Simulation summary

[HSE06+D3(BJ)] In6Te2Se3S [P3m1]: theoretical band gap = 0.94 eV
[DFT-LDA] 1T-PdSe₂, -1.2% strain applied along the [0001] axis: volume = 18.6 Å³/atom; vs lab value: unstrained PdSe2 (Pbca): volume = 21.20 Å³/atom (diffraction)
[r²SCAN] MgIn₂Se₄ [I422], P = 4 GPa (remark: doubtful: two programs disagree under PBEsol): refractive index at 589 nm = 3.316
[HSE] BaAu₃Cu₂ [P6/mmm], constrained to the BaPt₃Cu₂ lattice: density of states within about 0.2 eV of the Fermi level = 0.301 states/eV per atom, shear modulus (Hill average) = 44.47 GPa, Young's modulus (Hill average) = 120.7 GPa, elastic constant C11 = 197.1 GPa, elastic constant C12 = 113.1 GPa, elastic constant C13 = 108.7 GPa
[r²SCAN] Pb₃WO₆ [Fm3̄m]: volume = 15.9 Å³/atom
[PET-MAD-S 1.6 (machine-learned potential)] InTiPt6 [P4/mmm]: lowest optical phonon at the zone centre (negative if imaginary) = 71.92 cm⁻¹
[r²SCAN] CoPd₅ [R32]: net magnetic moment = 0.62 μB/atom
[MACE-MPA-0 (machine-learned potential)] PdPtSi2 [P4mm]: formation energy = -0.55 eV/atom
[r²SCAN] Ba₃Ag₂P₄ [C2/m]: volume = 25.4 Å³/atom
[PET-OMat-S (machine-learned potential)] WHf3O8 [Immm] (remark: without LO-TO splitting): highest zone-center phonon frequency = 766 cm-1
[vdW-DF2] Sc5Fe4Ga [P4/mmm] (remark: doubtful): density of states within about 0.2 eV of the Fermi level = 1.079 states/eV per atom
[r2SCAN+rVV10] SnCdZn₂O₄ [P3m1] (remark: doubtful: it includes the strain energy of another functional's geometry): formation energy = -1.32 eV/atom